DFT results

Crystal, Space group, System, Theory, Result, expt.
B1 In1 N2, "P-4m2, No. 115", [110] axis strained uniaxially by +1.5%, LDA, mean atomic volume 10 Å³ per atom, -
Sn3Si4C5Ge2, Cm, -1.6% biaxial strain in the (001) plane, PBEsol, calculated energy gap 0.0 eV, -
Cd3 S2 Se1, "P3m1, No. 156", -, PBE0@PBE, calculated minimum direct band gap 2.189 eV, -
Ag4PdNiSn2, Pm, +1% biaxial strain in the (001) plane, PBE+rVV10L, density of electronic states g(E) within roughly 0.2 eV on either side of the Fermi level 0.406 states/eV per atom, -
Cu3 Ga1 Mn2, "P6₃/mmc, No. 194", -, PBE, formation energy from the elements 0.0 eV/atom, -
TiWO5, Amm2, +4.5% uniaxial strain along [001], PBE, strain energy per atom 13.86 meV per atom; uniaxial stress (tension positive) 6.816 GPa, -
ordered Sn₀.₁Ge₀.₁Si₀.₈C, "R3m, No. 160", -, PET-MAD-S 1.6 (machine-learned potential), lowest Γ-point phonon frequency excluding acoustic modes (imaginary reported as negative) 62.80 cm-1, -
ordered Sn₀.₂₅Si₀.₇₅O₂, "C2/m, No. 12", "biaxial ε∥ = +1%, (010) plane", HSE06@PBE, calculated energy gap 5.2 eV, -
Cd1 Mg2 O6 Zn3, "Cm, No. 8", "biaxial ε∥ = +1%, (001) plane", PBEsol, a 17.28 Å; length of lattice vector b 3.305 Å; cell length c 5.615 Å; ρ_calc 5.002 g/cm3; average nearest-neighbor distance ⟨dNN⟩ 1.983 Å; minimum first-shell coordination distance d_min of Cd 2.145 Å, -
Co3Al4, Cm, -, PBE, density of electronic states g(E) within roughly 0.2 eV on either side of the Fermi level 0.630 states/eV per atom, -
ordered InGa₀.₅Al₀.₅O₃, "P-6m2, No. 187", "biaxial ε∥ = +3%, (11-20) plane", PBE, effective mass of electrons 0.20 m_e, -
α-cesium chloride, "Pm-3m, No. 221", -, PBE, mean atomic volume 37 Å³ per atom, volume 35.04 Å³/atom (diffraction)
CoCu, Cmmm, -, SevenNet-0 (machine-learned potential), lowest Γ-point phonon frequency excluding acoustic modes (imaginary reported as negative) -73.22 cm-1, -
Zr3NbC4, R-3m, -1% biaxial strain in the (0001) plane, PET-OMat-S (machine-learned potential), strain energy per atom 3.843 meV per atom; ⟨σ∥⟩ (tension positive) -4.948 GPa, -
ordered Mg₀.₅Zn₀.₅Sc₂O₄, "F-43m, No. 216", [001] axis strained uniaxially by +1.2%, PBEsol, mean atomic volume 12 Å³ per atom, -
ordered Sn₀.₇₅Ge₀.₂₅O₂, "Pmmm, No. 47", sheared by +1.5% between the [001] and [010] axes, rigid-ion Morse (force field), strain energy per atom 0.553 meV per atom; τ_shear 1.024 GPa, -